Simulation summary

compound & symmetry & case & functional & remark & cell volume per atom [Å^3/atom] & experiment \\
\hline
Zr2Si & I4/mcm & - & PET-OMAD-S (machine-learned potential) & - & 18.8 & volume 19.39 Å³/atom (diffraction) \\
FeO2 & P42nm & +0.8% uniaxial strain along [100] & MACE-MPA-0+D3(BJ) (machine-learned potential) & - & 10.4 & unstrained FeO2 (P1): volume 14.21 Å³/atom (diffraction) \\
TiAgF6 & P-1 & - & HSE06 & - & 15.7 & volume 14.10 Å³/atom (diffraction) \\
anatase-type ZrO$_2$ & I4$_1$/amd & under 8 GPa & PET-OMat-S (machine-learned potential) & - & 14.0 & ZrO2 (P21/c) at ambient pressure: volume 11.73 Å³/atom (298 K, diffraction) \\
CaSrSSe & R3m & - & SevenNet-l3i5 (machine-learned potential) & - & 27.2 & - \\
WVSr$_2$O$_6$ & Fm$\bar{3}$m & - & r²SCAN & not the ground state; doubtful & 12.3 & - \\
TiSr$_2$GeO$_6$ & Fm$\bar{3}$m & - & PET-OMat-S (machine-learned potential) & - & 11.8 & - \\
CdPb$_3$Te$_4$ & Cmmm & - & PET-MAD-S 1.6 (machine-learned potential) & - & 33.3 & - \\
Ga$_2$Cd$_2$CaN$_4$ & Cm & - & PBEsol & - & 13.7 & - \\
Ga$_4$PAs$_2$Sb & Amm2 & - & PET-OMAD-S (machine-learned potential) & - & 23.4 & - \\
Ni$_9$Pt$_2$Mn & P$\bar{3}$m1 & - & SOGGA11 & - & 12.6 & - \\
WAl5 & R32 & +2.4% uniaxial strain along [1-100] & r²SCAN & - & 15.3 & - \\
VZrSi & P4/nmm & - & OFR2 & - & 16.1 & volume 16.41 Å³/atom (diffraction) \\
W$_4$HfSe$_{10}$ & P$\bar{3}$m1 & - & rVV10 & - & 22.1 & - \\
In$_2$Pd$_4$Mg$_3$ & P$\bar{3}$m1 & - & r²SCAN & - & 17.0 & - \\
In3Al2P3As2 & R3m & at 6 GPa & HSE06 & - & 22.9 & - \\